| Formula | Space group | System | Theory | Remark | Result | experimental value |
|---|---|---|---|---|---|---|
| tetragonal IrCu2 | I4/mmm, #139 | - | PBE | - | E_f 0.1 eV/atom | - |
| orthorhombic MoFeB | Fmmm, #69 | - | PBE | - | net magnetization 0.0 μB per atom | - |
| cubic MoRu2Al | Fm-3m, #225 | - | SevenNet-l3i5 (machine-learned potential) | - | E_f -0.5 eV/atom | - |
| monoclinic VCuCl2F | P2/m, #10 | - | PET-OMat-S (machine-learned potential) | not the ground state | lowest optical phonon frequency at Γ (imaginary shown as negative) 36.85 cm-1 | - |
| BiInSe3 | - | 2D sheet, uniaxially strained in-plane by +3.6%, normal to a shortest lattice vector | PBE | - | strain energy per atom 6.565 meV per atom; uniaxial stress (tension positive) 1.978 N/m | - |
| trigonal ordered Sc0.375Ga0.25Al0.375N | P3m1, #156 | - | PBE | - | calculated E_g (direct) 2.619 eV | - |
| triclinic LiMnAsO5 | P-1, #2 | - | PBE+U | - | net magnetization 0.4 μB per atom | - |
| rhombohedral Bi5Sb3 | R3m, #160 | [11-20] axis strained uniaxially by +0.8% | PET-OMAD-S (machine-learned potential) | - | strain energy per atom 0.283 meV per atom; tension-positive uniaxial stress 0.367 GPa | - |
| SnWO5 | Pm | +0.75% biaxial strain in the (010) plane | PET-OMat-S (machine-learned potential) | - | strain energy per atom 1.640 meV per atom; avg. in-plane stress (+ = tension) 2.444 GPa | - |
| rhombohedral LiAlS2 (lithium aluminum disulfide) | R3m, #160 | - | PBEsol | - | density ρ 2.092 g/cc; average distance from each atom to its closest neighbor 2.228 angstrom; length of lattice vector a 3.751 angstrom; lattice parameter c 19.16 angstrom; average distance from the S site to its 4 nearest neighbors 2.333 angstrom | - |
| orthorhombic Cs2LiVO4 | Cmc2_1, #36 | +1% (001) biaxial strain | SevenNet-l3i5 (machine-learned potential) | - | strain energy per atom 0.666 meV per atom; avg. in-plane stress (+ = tension) 0.520 GPa | - |
| tetragonal Sn2TiSiO8 | I-4m2, #119 | - | SevenNet-l3i5 (machine-learned potential) | - | volume per atom 12 Å³ per atom | - |
| η2-AlCu | C2/m, #12 | +2.4% (100) biaxial strain | PET-OMat-S (machine-learned potential) | - | volume per atom 14 Å³ per atom | unstrained AlCu (C2/m): volume 14.03 Å³/atom (diffraction) |
| tetragonal TlGaTe2 (thallium gallium ditelluride) | I4/mcm, #140 | [001] axis strained uniaxially by -4.5% | PBEsol | - | volume per atom 29 Å³ per atom | unstrained TlGaTe2 (I4/mcm): volume 30.48 Å³/atom (diffraction) |
| Pb3CdTe4 | Imma | -1.6% biaxial strain in the (100) plane | PET-OMAD-S (machine-learned potential) | - | volume per atom 31 Å³ per atom | - |
| monoclinic PtPdSi2 | P2_1/m, #11 | - | optB88-vdW | - | E_f -0.5 eV/atom | - |